Task: estimate the DFT-PBE result for BaCO3 (barium carbonate) [No. 160].
Answer: calculated energy gap 4.43 eV

Q: What does DFT-PBEsol give for CuAu-ordered In0.5Ga0.5Sb?
A: The lowest ω_opt(Γ) (< 0 if imaginary) is 41.44 cm⁻¹.

Q: What does PBE+D3(BJ) give for 3R-MoSe2 [R3m] (+1% biaxial strain in the (0001) plane)?
A: The (0001) out-of-plane strain is -0.615 %.

Q: What does DFT-PBE give for In4YAl3N8 [No. 8]?
A: The ⟨d⟩ from the Y site to its 4 NNs is 2.230 Å.

Task: estimate the MS2 result for In4PAs3 [P-43m] (-0.8% uniaxial strain along [111]).
Answer: volume 27.5 Å³ per atom

Q: What does PBE0@PBE give for hexagonal gallium(III) nitride (+2.4% equibiaxial strain in (11-20), other strain components zero)?
A: The calculated E_g^dir is 3.346 eV.
Experiment gives unstrained GaN (wurtzite, P63mc) a band gap of 3.4 eV (optical).

Q: What does DFT (LDA) give for ordered Sr0.5Ca0.5F2 [No. 166]?
A: The volume is 14.0 Å³ per atom.

Q: What does DFT-r2SCAN give for NaHgSc2Te4 [P4/mmm]?
A: The lowest ω_opt(Γ) (< 0 if imaginary) is 13.17 cm⁻¹.

Task: estimate the rigid-ion Morse (force field) result for rutile stannic oxide (+2% equibiaxial strain in (110), other strain components zero) (remark: without LO-TO splitting).
Answer: highest phonon wavenumber at q = 0 (without LO–TO splitting) 813 cm⁻¹
When unstrained SnO2 (rutile, P42/mnm) is measured, the highest zone-centre phonon is 776 cm⁻¹ (B2g Raman).

Task: estimate the MACE-MPA-0 (machine-learned potential) result for a free-standing 2D crystal of ScInSe3.
Answer: lowest ω_opt(Γ) (< 0 if imaginary) 23.58 cm⁻¹

Task: estimate the r2SCAN+rVV10 result for Ru2PtNi [No. 123] (+2.4% [100] uniaxial strain).
Answer: D(E) averaged from about 0.2 eV below to about 0.2 eV above E_F 1.527 states/eV per atom and mean magnitude of the group velocity on the Fermi surface 3.309 10⁵ m/s

Q: What does DFT-PBE give for CdHgSTe [No. 123]?
A: The volume is 25.3 Å³ per atom.

Q: What does DFT-PBEsol give for V2MnSi [Fm-3m] (on the lattice of Mo2MnSi) (remark: doubtful)?
A: The D(E) averaged from about 0.2 eV below to about 0.2 eV above E_F is 1.218 states/eV per atom, the mean magnitude of the group velocity on the Fermi surface is 2.331 10⁵ m/s, the spin polarization near the Fermi level is -25.26 % and the highest spin magnetic moment among all atomic sites is 1.970 Bohr magnetons.

Task: estimate the DFT-PBEsol result for RhCuAl [No. 47] (lattice parameters set to CoCuAl values).
Answer: D(E) averaged from about 0.2 eV below to about 0.2 eV above E_F 0.769 states/eV per atom

Task: estimate the DFT (LDA) result for ordered NiGe0.25Si0.75 [No. 38] (biaxially strained by -0.75% in the (001) plane).
Answer: D(E) averaged from about 0.2 eV below to about 0.2 eV above E_F 0.276 states/eV per atom, strain-induced change in total energy 1.272 meV/atom and direction-averaged in-plane stress σ_ip (positive for tension) -2.510 GPa

Q: What does DFT-PBEsol give for V3Pb [No. 194] (biaxially strained by +1% in the (0001) plane)?
A: The D(E) averaged from about 0.2 eV below to about 0.2 eV above E_F is 1.314 states/eV per atom, the strain-induced change in total energy is 1.962 meV/atom and the direction-averaged in-plane stress σ_ip (positive for tension) is 2.139 GPa.

Q: What does DFT-PBEsol give for Cu4PdNiSn2 [No. 25]?
A: The D(E) averaged from about 0.2 eV below to about 0.2 eV above E_F is 0.393 states/eV per atom.

Q: What does rSCAN give for ZrSi (zirconium monosilicide) [No. 65] (Pmm2 starting configuration)?
A: The D(E) averaged from about 0.4 eV below to about 0.4 eV above E_F is 0.454 states/eV per atom and the structural energy difference relative to the Cmmm form is -0.26 meV/atom.

Q: What does DFT-PBE give for Li2AuZnCd4 [No. 160]?
A: The calculated energy gap is 0.00 eV.

Q: What does r2SCAN+rVV10 give for MnFe4Ni5 [No. 10]?
A: The calculated energy gap is 0.00 eV.

Task: estimate the DFT-PBE result for Ti3ZrNb2N6 [No. 156] (pressurized to 4 GPa).
Answer: calculated energy gap 0.00 eV

Task: estimate the PBE+U result for Li4Ni3TeO8 [No. 166].
Answer: net spin moment 0.38 Bohr magnetons per atom

Q: What does HSE06@PBE give for Cs4WSO6 [P3]?
A: The calculated E_g^dir is 3.624 eV.

Q: What does PBE+U give for Li2CoMn3O8 [R3m] (+1% biaxial strain in the (0001) plane)?
A: The net spin moment is 0.43 Bohr magnetons per atom.